1. MnCoGe (space group Pnma): r²SCAN saturation magnetization 1.20 T, magnitude of the spin polarisation of the Fermi-level density of states 84 %; vs measured: saturation moment per atom = 1.387 μB (polycrystal, 5 K, SQUID magnetometry)
2. BaPdBi (space group Pnma, #62), (0 1 0) slab: GGA-PBEsol work function Φ 3.16 eV
3. D022 NbPd3 (space group I4/mmm): LDA formation energy -0.49 eV per atom
4. Ba24Nb15O60(SO4) (space group R3m): r²SCAN total magnetic moment per atom 0.00 μ_B/atom
5. AlTaO4 (space group C2/m, #12), start: r²SCAN: G0W0 from r²SCAN G0W0-corrected r2SCAN minimum direct band gap 7.02 eV, difference between the direct and fundamental band gaps (G0W0 from r2SCAN) 0.31 eV
6. Ag2ZnSnTe4 (space group I-4, #82), neutral Te-site vacancy: r²SCAN+rVV10 ΔM_tot per vacancy 0.00 Bohr magnetons
7. CuCd2AlS4 (space group I-4, #82): r²SCAN formation energy -0.88 eV per atom
8. ZnTeO4 (space group P2/c, #13): HSE06 calculated VBM–CBM gap 2.77 eV